Calculated properties

crystal & space group & system & method & remark & result & expt. \\
\hline
dibismuth tritelluride (Bi2Te3) & - & sulfur dopant on a tellurium site (6-fold site) in a sheet, 1 in every 21 substituted & HSE06 & - & computed largest energy gap near the Fermi level 1.390 eV; computed energy gap between occupied and unoccupied states 1.390 eV & - \\
inverse perovskite Sr3PbO & - & - & PBE & - & formation energy -1.4 eV per atom & - \\
CsCl-type RbBr & Pm-3m & (110) surface, 17.3 Å film & PBEsol & - & electron affinity χ 1.5 eV & - \\
tantalum palladium sulfide Ta2PdS6 & - & isolated sheet & PBE & - & formation energy -0.9 eV per atom & - \\
wurtzite ZnTe & P63mc & (10-10) surface, 7.5 Å film & PBE & - & γ_surf 0.2 J/m² & ZnTe (F-43m): surface energy 0.56 J/m² ((110) face, fracture energy, fracture experiments) \\
Sn2MoWO10 & Pm & - & PET-OMAD-S (machine-learned potential) & doubtful: the cell and its end members may not have kept one structure & mixing energy relative to SnWO5 and SnMoO5 in the Pmc21 structure 0.840 meV atom⁻¹ & - \\
gallium monophosphide (GaP) & - & (1 1 0) facet, 7.7 Å thick & PBE & - & γ_surf 0.7 J/m² & surface energy 1.5 J/m² (single crystal, (110) face, indentation bend fracture) \\
Ca2SbBr & P-6m2, #187 & (11-20) facet, 10.6 Å thick & AM05 & - & IP 4.0 eV & - \\
CeRuPO & P4/nmm, #129 & - & PBE & - & N(E) within ~0.4 eV of EF 1.136 states/eV per atom; DOS spin polarization near EF 43.95 %; largest local spin magnetic moment μ_spin 0.399 μ_B & - \\
scandium orthoaluminate (ScAlO3) & R3c, #161 & (11-20) facet, 7.6 Å thick & LDA & doubtful: it includes the strain energy of another functional's geometry & γ_surf 1.9 J/m² & - \\
barium strontium hafnium oxide BaSrHf2O6 & I-42m, #121 & - & mBJ & doubtful & hole conductivity effective mass (directional harmonic mean) 2.507 m0 & - \\
tetradymite-type Bi2Te2Se & - & isolated sheet, 2-layer slab & vdW-DF2 & - & IP 5.5 eV & - \\
MoAsI & R3m, #160 & isolated sheet, 2-layer slab & LDA & - & N(E) within ~0.2 eV of EF 0.576 states/eV per atom & - \\
ordered SnSe0.5Te0.5 & R-3m, #166 & (11-20) facet, 8.7 Å thick & LDA & - & IP 4.8 eV & - \\
Sn2GeSSe5 & Cm, #8 & isolated sheet, 2-layer slab & PBE+D3(BJ) & - & computed lowest direct band-gap energy E_dir 0.336 eV & - \\
GeSn2N4 & Pm & - & HSE06@PBE & - & computed largest energy gap near the Fermi level 1.420 eV; computed energy gap between occupied and unoccupied states 1.420 eV & - \\
GeBiSbTe4 & Pm, #6 & isolated sheet, 2-layer slab & r²SCAN+rVV10 & doubtful & electron affinity χ 4.2 eV & - \\
WMoTe4 & - & Ta substituting for Mo in a sheet, 16.7% Ta & PBE & doubtful: the average over energy may be far from the value at the Fermi level itself, and can even change the other way & N(E) within ~0.4 eV of EF 0.273 states/eV per atom & - \\
tin lead sulfide SnPbS2 & P4/mmm, #123 & bismuth dopant on a lead site, 1 in every 8 substituted & PBEsol & - & computed energy gap between occupied and unoccupied states 0.000 eV & - \\
rhombohedral bismuth(III) iodide & - & isolated sheet, 1L & r²SCAN+D3(BJ) & - & IP 6.8 eV & BiI3 (R-3): ionisation energy 6 eV (film, ultraviolet photoelectron spectroscopy) \\
ordered PbS0.5Se0.5 & P4mm, #99 & - & r2SCAN & - & average volume per atom 28 Å³ per atom & - \\
chalcopyrite copper aluminum selenide & I-42d, #122 & (1 1 0) facet, 8.0 Å thick & RPBE & - & electron affinity χ 3.6 eV & - \\
CrB-type VB & Cmcm & (001) surface, 4.5 Å film & PBEsol & doubtful: it includes the strain energy of another functional's geometry & γ_surf 4.2 J/m² & - \\
Ag2CdHgAs2S6 & P1, #1 & - & PET-OMat-S (machine-learned potential) & - & formation energy -0.2 eV per atom & - \\